Calculated properties

Crystal	Symmetry	Case	Theory	Remark	Result	observed
YZnSn	Ima2	-	GGA-PBEsol	-	mass density 6.809 g cm⁻³; avg. NN distance r_NN 2.765 Å; unit-cell edge length a 4.442 Å; unit-cell edge length b 8.449 Å; c-axis lattice parameter 7.096 Å; mean bond length between the Y site and its 12 nearest neighbours 3.272 Å	-
Mg₆Zn₂CN	#123	+0.8% biaxial strain in the (100) plane	r²SCAN	-	average DOS within approximately ±0.2 eV of the Fermi level 0.320 states/eV per atom	-
Ga5AlN6	Cm	+3% biaxial strain in the (001) plane, other dimensions held	GGA-PBE	-	avg. NN distance r_NN 1.979 Å; shortest bond length from Al to its first coordination sphere 1.925 Å; longest Al bond length in the first coordination shell 1.968 Å	-
Al₆N₅P	#8	-3% biaxial strain in the (001) plane, other dimensions held	GGA-PBE	-	computed electronic band gap 0.52 eV	-
Cd₂HgZn₂S₅	#8	-	PW91	-	orientationally averaged effective hole mass (harmonic average) 0.289 m₀	-
TaNi2	I4/mmm	-	PET-OMat-S (machine-learned potential)	without LO-TO splitting	highest optical phonon frequency at Γ 248 cm-1	-
PbGe₃Si₂N₈	#5	-	GGA-PBEsol	-	mass density 6.089 g cm⁻³; avg. NN distance r_NN 1.786 Å; unit-cell edge length a 9.595 Å; unit-cell edge length b 6.977 Å; c-axis lattice parameter 6.721 Å; conventional unit cell angle β 134.0 deg	-
NdGdV₂O₆	#123	-	GGA-PBE	-	mass density 7.263 g cm⁻³; avg. NN distance r_NN 2.078 Å; unit-cell edge length a 3.852 Å; c-axis lattice parameter 7.694 Å; mean bond length between the Nd site and its 12 nearest neighbours 2.744 Å	-
CaPd₂Ge₂	#139	-	MACE-MPA-0 (machine-learned potential)	-	formation enthalpy -0.72 eV atom⁻¹	-
MgCdTe2	R3m	+1.5% biaxial strain in the (0001) plane, other dimensions held	GLLB-SC	-	computed E_g^dir 2.273 eV	-
Zn₃SSe₂	#164	-	DFT-LDA	-	volume 17.1 Å³ per atom	-
Ni₃Sn₂Sb₂	#12	-3% uniaxial strain along [001]	DFT-LDA	-	average DOS within approximately ±0.2 eV of the Fermi level 0.401 states/eV per atom; strain energy E_s 6.361 meV per atom; σ (uniaxial, tension positive) -4.043 GPa	-
zinc monoxide (ZnO)	#216	-	DFT-LDA	-	incompressibility 162 GPa	ZnO (hexagonal, P63mc): bulk modulus 143.5 GPa (single crystal, 293 K, Reuss value from single-crystal elastic constants)
Cs2CuBiBr6	P4/mmm	on the lattice of Cs2CuBiI6	GGA-PBEsol	doubtful	average DOS within approximately ±0.2 eV of the Fermi level 0.211 states/eV per atom	-
Zn₇Se₂Te₅	#160	-	vdW-DF-cx	-	computed E_g^dir 0.439 eV	-
Al₈P₂As₃Sb₃	#156	+1.2% uniaxial strain along [0001]	HSE06@PBE	-	computed E_g^dir 0.878 eV	-
Zn₂HfSnO₆	#146	+2.4% biaxial strain in the (11-20) plane, other dimensions held	GGA-PBEsol	-	strain energy E_s 12.77 meV per atom; direction-averaged in-plane stress σ_ip (positive for tension) 5.987 GPa	-
Sn₂ZnTe₃	#164	-	GGA-PBE	-	mass density 6.428 g cm⁻³; avg. NN distance r_NN 3.055 Å; unit-cell edge length a 4.372 Å; c-axis lattice parameter 10.70 Å; mean bond length between the Zn site and its 6 nearest neighbours 2.952 Å	-
GaB3N3As	Cm	at 4 GPa	r²SCAN	-	computed electronic band gap 0.53 eV	-
As2Te3	C2/m	-0.8% uniaxial strain along [100]	PBE+D3(BJ)	-	volume 27.3 Å³ per atom	unstrained As2Te3 (C2/m): volume 28.25 Å³/atom (diffraction)
3R-molybdenum(IV) selenide	#160	-1% biaxial strain in the (0001) plane	HSE06@PBE	-	computed E_g^dir 2.153 eV	unstrained MoSe2 (P63/mmc): smallest direct gap 1.55 eV (single crystal, 300 K, A exciton transition energy, exciton binding not added, piezoreflectance)
silicon(IV) fluoride (SiF₄)	-	two-dimensional crystal	r²SCAN+SOC	-	conduction-band effective mass 0.62 m₀	-
anti-Ruddlesden-Popper Sr₄P₂O	#139	+4.5% biaxial strain in the (001) plane	PBE+D3	-	computed E_g^dir 1.046 eV	-
2H-tungsten(IV) selenide	-	+1% biaxial strain in the (0001) plane, other dimensions held	PBE+D3(BJ)	-	computed electronic band gap 0.87 eV	unstrained WSe2 (2H, P63/mmc): band gap 1.3 eV (time-resolved ARPES)